1. Pb2ScNbO6 in #12: DFT-HSE06 calculated direct band gap 3.484 eV, median energy of optical excitations 7.536 eV [experiment: Pb2ScNbO6 (alloy, Pm-3m): band gap 3.2 eV (optical absorption edge)]
2. monoclinic Sc2O3, at 3 GPa: DFT-HSE06 calculated direct band gap 5.596 eV [experiment: Sc2O3 (Ia-3) at ambient pressure: band gap 5.7 eV]
3. C10H8As3O6V in #5: rev-vdW-DF2 CBM effective mass 1.03 m0
4. Ca3Ta2O3S4 in P63: DFT-PBEsol volume per atom 18 Å³ per atom
5. Mn4PdAl5 in #123: PBEsol+DMFT largest screened d-shell local moment in the paramagnetic phase 2.211 Bohr magnetons, maximum short-time (τ = 0) d-shell moment 2.729 Bohr magnetons
6. MgTiCl6 in #143: DFT-r2SCAN volume per atom 24 Å³ per atom
7. Mn3Si2 in #166: DFT-PBEsol net magnetic moment μ 0.6 μB/atom
8. FeIr7 in Fm-3m: BEEF-vdW (remark: not the ground state) DOS near EF (about ±0.2 eV) 0.984 states/eV per atom, spin polarization ratio near the Fermi energy 19.95 %, maximum site-projected spin moment 2.939 Bohr magnetons
9. HfPtSnS6 in #8: TM CBM effective mass 1.13 m0
10. SBr3 in #8: PBEsol+D3 direction-averaged hole mass mh (harmonic mean) 3.380 m0
11. YbLa2O4I in #123, +1% isotropic strain within the (001) plane: EV93 (remark: 4f levels left out) calculated bandgap energy 3.4 eV
12. RuNi2Al3 in P4/mmm: SevenNet-l3i5 (machine-learned potential) (remark: without LO-TO splitting) highest Γ-point phonon frequency 342 cm-1
13. La5As4Sb in #71: PET-OMat-S (machine-learned potential) Hill shear modulus 33.87 GPa, Young's modulus E in the Hill approximation 85.77 GPa, νH 0.266, speed of sound (longitudinal, polycrystalline) 4.203 km/s, shear sound speed (polycrystalline) 2.372 km/s, θD from elastic constants 250.6 K
14. Na2HgSnS2Te2 in #42: DFT (LDA) (remark: doubtful: it includes the strain energy of another functional's geometry) formation enthalpy -0.5 eV atom⁻¹
15. MoSSe in #6: r2SCAN+rVV10 avg. NN distance at the Mo site (6 neighbors) 2.502 angstrom
16. anatase TiO2: optB88-vdW direction-averaged hole mass mh (harmonic mean) 1.466 m0 [experiment: hole mass 0.8 m_e (anatase)]
17. tetragonal BaMoO4: optPBE-vdW formation enthalpy -2.8 eV atom⁻¹ [experiment: formation enthalpy -368.5 kcal/mol (298 K)]
18. CdSc2SiO6 in R3: DFT-r2SCAN theoretical density 5.026 g/cm³, mean distance to the closest neighbouring atom 1.899 angstrom, unit-cell parameter a 5.342 angstrom, c 26.18 angstrom
19. AlPTe2Se2 in P1: DFT-r2SCAN Hill shear modulus 11.76 GPa, Young's modulus E in the Hill approximation 29.09 GPa, νH 0.236, speed of sound (longitudinal, polycrystalline) 2.829 km/s, shear sound speed (polycrystalline) 1.662 km/s
20. KSbF6 in #225, uniaxial [001] strain of +1%: DFT-PBEsol energy relative to the unstrained structure 0.004 meV/atom, σ_uniaxial (tensile > 0) 0.374 GPa
21. Cd2Hg3S2Se3 in #8: MACE-MPA-0 (machine-learned potential) volume per atom 29 Å³ per atom
22. Nb2MoO8 in #35, +3% isotropic strain within the (001) plane: DFT-PBEsol (remark: doubtful: two programs disagree under PBEsol) energy relative to the unstrained structure 35.30 meV/atom
23. Pd5SnGe in #123: PET-OMAD-S (machine-learned potential) Hill shear modulus 59.64 GPa, Young's modulus E in the Hill approximation 159.4 GPa, C11 222.2 GPa, C12 140.1 GPa, C13 128.3 GPa, C33 227.6 GPa
24. CoCu4Ti7 in #35: MACE-MPA-0 (machine-learned potential) (remark: without LO-TO splitting) highest Γ-point phonon frequency 279 cm-1
25. Hf4ZrN4 in #87, (001)-plane biaxial strain: -1.5%, cell clamped out of plane: DFT-r2SCAN (remark: doubtful) energy relative to the unstrained structure 10.18 meV/atom
26. Eu2SiN2O2 in P-3m1, on the lattice of Eu2CN2O2: DFT-PBEsol net magnetic moment μ 1.7 μB/atom
27. LiAlO2 in #194: DFT-r2SCAN direction-averaged hole mass mh (harmonic mean) 1.183 m0
28. Sc2TaC2 in #15: WC DOS near EF (about ±0.2 eV) 0.432 states/eV per atom
29. Cd4Mg2SeTe5 in #8, in the Hg4Mg2SeTe5 lattice: DFT-HSE06 calculated bandgap energy 1.9 eV
30. Nb3TaO8 in #47: DFT-r2SCAN volume per atom 12 Å³ per atom
31. GaIn5As3Sb3 in #25, uniaxial [100] strain of +3.6%: PET-OMat-S (machine-learned potential) energy relative to the unstrained structure 7.261 meV/atom, σ_uniaxial (tensile > 0) 2.019 GPa
32. anti-ReO3 Cu3N: DFT-PBEsol (remark: doubtful: the gap is so narrow that the bands may be crossed or inverted) calculated direct band gap 0.549 eV [experiment: Cu3N (Pm-3m): smallest direct gap 2.15 eV (film, deposited in pure N2 at 5.0 Pa, Tauc plot)]